DFT results

Hg5Se2Te3 [R3m]
functional: Stillinger-Weber (force field)
minimum optical phonon frequency ω_min at the Γ point (imaginary modes negative): 22.61 cm-1

CsBa2PI2 [P-6m2], same cell size and shape as CsBa2PBr2
functional: LDA
remark: doubtful: differences from other cells or methods may come from unequal k-meshes, smearings or other settings
static dielectric constant: 9.7

beta-gallium oxide [C2/m], +4.5% uniaxial deformation along [100]
functional: GGA-PBEsol
lattice parameter a: 12.83 Å
b-axis length: 3.012 Å
c: 5.735 Å
ρ_calc: 5.781 g/cm³
nearest-neighbor distance averaged over all atoms: 1.870 Å
shortest Ga–neighbor distance in the first coordination shell: 1.842 Å
observed: Ga2O3 (beta (monoclinic), C2/m): a = 12.2 Å (300 K, on the paper's own axes); unstrained Ga2O3 (β, C2/m): density 5.88 g/cm³ (X-ray density)

Lu2CrGa8 [P4/mmm]
functional: GGA-PBE
cell volume per atom: 18.3 Å³ per atom

BaHg2Si2Se7 [Pc], +3% biaxial strain in the (001) plane, other dimensions held
functional: HSE06@PBE
calculated band gap: 1.93 eV

Co3Ge2 [P-6m2]
functional: GGA-PBE
remark: doubtful: it includes the strain energy of another functional's geometry
heat of formation: 0.01 eV per atom

Li2TaSbO6 [R3], pressurized to 6 GPa
functional: vdW-DF-cx
cell volume per atom: 10.3 Å³ per atom

BaCaZr2O6 [Amm2]
functional: GGA-PBEsol
minimum optical phonon frequency ω_min at the Γ point (imaginary modes negative): -96.20 cm-1